Sc4P3Se (space group I4/mmm) | GGA-PBEsol (remark: without LO-TO splitting) | top optical phonon 357 cm-1
CuAu-type NbIr, uniaxially strained by -1% along [100] | GGA-PBEsol (remark: without LO-TO splitting) | top optical phonon 212 cm-1
Pb3SnO6 (space group R-3) | MACE-MPA-0 (machine-learned potential) (remark: without LO-TO splitting) | top optical phonon 616 cm-1
CsTlZrF6 (space group P312) | GGA-PBEsol (remark: without LO-TO splitting) | top optical phonon 555 cm-1
CdZn4SeTe4 (space group R3m) | r²SCAN (remark: without LO-TO splitting) | top optical phonon 219 cm-1
SrPt3Si2 (space group P6/mmm), lattice parameters set to SrPt3Ga2 values | HSEsol+SOC (remark: without LO-TO splitting) | top optical phonon 317 cm-1
SrNiAuGa (space group R3m) | GGA-PBEsol (remark: without LO-TO splitting) | top optical phonon 216 cm-1
Ga3AlN3Sb (space group Cm), on the lattice of In3AlN3Sb | GGA-PBEsol (remark: without LO-TO splitting) | top optical phonon 493 cm-1
Cu2TiAs2 (space group P-3m1), on the lattice of Cu2HfAs2 | HSE (remark: without LO-TO splitting) | top optical phonon 197 cm-1
Na3La3S3Te2Se (space group Cm) | HISS (remark: without LO-TO splitting) | top optical phonon 226 cm-1
InSb-IV (space group Cmcm), +2.4% uniaxial strain along [001] | GGA-PBEsol (remark: without LO-TO splitting) | top optical phonon 138 cm-1; vs experiment: unstrained InSb (zincblende, F-43m): highest zone-centre phonon = 179.6 cm⁻¹ (300 K, polarized micro-Raman)
TiVIr2O8 (space group Immm) | SevenNet-0 (machine-learned potential) (remark: without LO-TO splitting) | top optical phonon 672 cm-1
BeS (space group P-3m1) | SevenNet-0+D3(BJ) (machine-learned potential) (remark: without LO-TO splitting) | top optical phonon 550 cm-1
CdHg3Te4 (space group I-42m), +6.75% [001]/[110] shear strain | GGA-PBEsol (remark: without LO-TO splitting) | top optical phonon 149 cm-1
LaCO3F (space group P-62m) | r²SCAN (remark: without LO-TO splitting) | top optical phonon 1466 cm-1
galena (PbS) (space group Fm-3m), +2% biaxial strain in the (111) plane, other dimensions held | GGA-PBEsol (remark: without LO-TO splitting) | top optical phonon 47 cm-1; vs experiment: unstrained PbS (Fm-3m): highest zone-centre phonon = 65.04 cm⁻¹ (300 K, zone-centre TO phonon)